Ga2NP (space group P3m1), -1.5% biaxial strain in the (0001) plane / PBEsol / density of states within about 0.2 eV of the Fermi energy: 0.087 states/eV per atom / E_strained − E_unstrained: 5.325 meV per atom / average of the two in-plane principal stresses (tension taken as positive): -3.681 GPa
Au (space group C2/m) / PBEsol / Au-site bond length averaged over the 12 nearest neighbours: 2.887 Å
Si3Ge2C3 (space group Cmm2), +0.75% biaxial strain in the (001) plane / PBE (remark: doubtful: the gap is so narrow that the bands may be crossed or inverted) / theoretical minimum direct energy gap: 0.044 eV
CdHgTe2 (space group P3m1, no. 156) / optB88-vdW (remark: doubtful: it includes the strain energy of another functional's geometry) / formation energy per atom: -0.33 eV per atom
Li2PbIn (space group Fm-3m) / PBE / mean atomic volume: 21.5 Å3/atom
As5Ga2In4P (space group P3m1, no. 156), at p = 1.5 GPa / PBEsol / relative change in volume ΔV/V0: -2.280 %
Al2BaO6Pb (space group I-42m, no. 121) / PBEsol / calculated density: 7.330 g cm⁻³ / average nearest-neighbor distance: 2.042 Å / unit-cell edge length a: 5.405 Å / unit-cell edge length c: 7.668 Å / Pb-site bond length averaged over the 4 nearest neighbours: 2.235 Å
F5Li2Na3 (space group R-3m, no. 166), under uniaxial strain of +3% in the [0001] direction / PET-MAD-S 1.6 (machine-learned potential) / E_strained − E_unstrained: 2.823 meV per atom / uniaxial normal stress (compression negative): 2.910 GPa
face-centered cubic nickel, under uniaxial strain of -2.25% in the [110] direction / EAM (force field) / mean atomic volume: 10.8 Å3/atom [experiment: unstrained Ni (Fm-3m): volume = 10.94 Å³/atom (diffraction)]
Si4TiZr (space group Amm2, no. 38) / r2SCAN / density of states within about 0.2 eV of the Fermi energy: 0.207 states/eV per atom
NbS3SeW (space group P3m1, no. 156), (0001) in-plane biaxial strain of +3%, no out-of-plane cell relaxation / GFN1-xTB (tight binding) (remark: doubtful: it relaxed to a cell whose proportions differ from the given one's by over 8%) / density of states within about 0.2 eV of the Fermi energy: 0.814 states/eV per atom / E_strained − E_unstrained: 17.27 meV per atom / average of the two in-plane principal stresses (tension taken as positive): 5.010 GPa
AsINiPt (space group P3m1, no. 156), at p = 4 GPa / PBE / mean atomic volume: 19.1 Å3/atom
Ga4AsSb2P (space group Pm) / PBE (remark: without LO-TO splitting) / highest optical phonon frequency at Γ: 316 cm-1
hcp elemental ruthenium (space group P63/mmc, no. 194), under biaxial strain of -2.4% in the (11-20) plane / PBEsol / softest optical mode frequency at q = 0 (negative if unstable): 215.1 cm-1
AlBNSb (space group P-6m2, no. 187) / PET-MAD-S 1.6+D3(BJ) (machine-learned potential) / mean atomic volume: 16.9 Å3/atom
Bi2TiAlO6 (space group Amm2) / PBEsol / first-shell O bond distance (max.): 2.261 Å
LiNaO6TaV (space group R3, no. 146), (11-20) in-plane biaxial strain of +2.4%, no out-of-plane cell relaxation / LDA / average nearest-neighbor distance: 1.886 Å / shortest V–neighbor distance in the first coordination shell: 1.730 Å / first-shell V bond distance (max.): 1.750 Å
Nb2O5 (space group Pmmn), +2.25% biaxial strain in the (010) plane / HSE06@PBE / theoretical minimum direct energy gap: 5.024 eV [experiment: unstrained Nb2O5 (orthorhombic, Pbam): band gap = 3.5 eV]
NiAs-type vanadium monophosphide / LDA / density of states within about 0.2 eV of the Fermi energy: 0.601 states/eV per atom / mean Fermi velocity ⟨vF⟩: 2.621 10⁵ m/s
GeSi2N4 (space group Pm), -2% uniaxial strain along [001] / GFN1-xTB (tight binding) / mh* (harmonic average over directions): 2.022 m_0 / E_strained − E_unstrained: 2.747 meV per atom / uniaxial normal stress (compression negative): -3.671 GPa
B3 zinc monoxide / PBE / formation energy per atom: -1.43 eV per atom [experiment: ZnO (P63mc): formation enthalpy = -348.28 kJ/mol (298.15 K)]
MgMnSeTe (space group Pm), -1% uniaxial strain along [001] / PBEsol (remark: doubtful: the gap is so narrow that the bands may be crossed or inverted) / theoretical minimum direct energy gap: 0.234 eV
CuPbTe2 (space group P4/mmm, no. 123) / MACE-MPA-0 (machine-learned potential) (remark: without LO-TO splitting) / highest optical phonon frequency at Γ: 120 cm-1
MoO6W (space group Cmmm, no. 65) / r2SCAN / mean atomic volume: 15.0 Å3/atom
SbVBr8 (space group P2), -4.5% biaxial strain in the (010) plane / PBE+D3(BJ) / mean atomic volume: 29.1 Å3/atom
La2NiSi6 (space group Amm2, no. 38) / PBEsol / density of states within about 0.2 eV of the Fermi energy: 0.354 states/eV per atom
Ti2CN (space group R-3m), +3% biaxial strain in the (0001) plane / GFN1-xTB (tight binding) / mean atomic volume: 9.9 Å3/atom
MoS4W, two-dimensional crystal, same cell size and shape as WMoSe4 / r2SCAN / E_vac − E_CBM: 4.91 eV
theta-tantalum(III) nitride (space group P-6m2, no. 187), under biaxial strain of +0.5% in the (0001) plane / PBEsol / softest optical mode frequency at q = 0 (negative if unstable): 526.2 cm-1
NbSeTe, two-dimensional crystal / SevenNet-l3i5 (machine-learned potential) / softest optical mode frequency at q = 0 (negative if unstable): 90.21 cm-1
Ge7Si (space group Pmm2, no. 25) / SevenNet-l3i5 (machine-learned potential) / mean atomic volume: 23.3 Å3/atom
PbS, sheet, on the lattice of SnS / HSE06@PBE / theoretical minimum direct energy gap: 2.010 eV